Simulation summary

compound, symmetry, method, result, expt.
defect chalcopyrite cadmium indium telluride, "I-4, #82", Boltzmann equation in r2SCAN+rVV10, "fraction of the phonon thermal conductivity carried by interband tunneling at 300 K (r2SCAN BTE) 1.68 %; lattice thermal conductivity anisotropy ratio κ_max/κ_min at 300 K (BTE, r2SCAN) 1.09; 300 K lattice thermal conductivity (LTC) in the lowest-κ direction from r2SCAN Boltzmann transport calculations 2.59 W m⁻¹ K⁻¹; average frequency-normalised phonon linewidth at 300 K (Boltzmann transport, r2SCAN) 1.18 %; lattice thermal conductivity (κxx + κyy + κzz)/3 at 300 K (r2SCAN, BTE) 2.67 W m⁻¹ K⁻¹", thermal conductivity 1.2 W/(m K) (300 K)
Zn3Ni, "I4/mmm, #139", r2SCAN meta-GGA, net spin moment 0.00 μB per atom, -
Pt2Zr4N, "Fd-3m, #227", r2SCAN+rVV10, shear modulus 79 GPa; Young's modulus 209 GPa, -
BiLaO3, "R3c, #161", DD-RSH-CAM with spin-orbit coupling, theoretical band gap 4.65 eV, -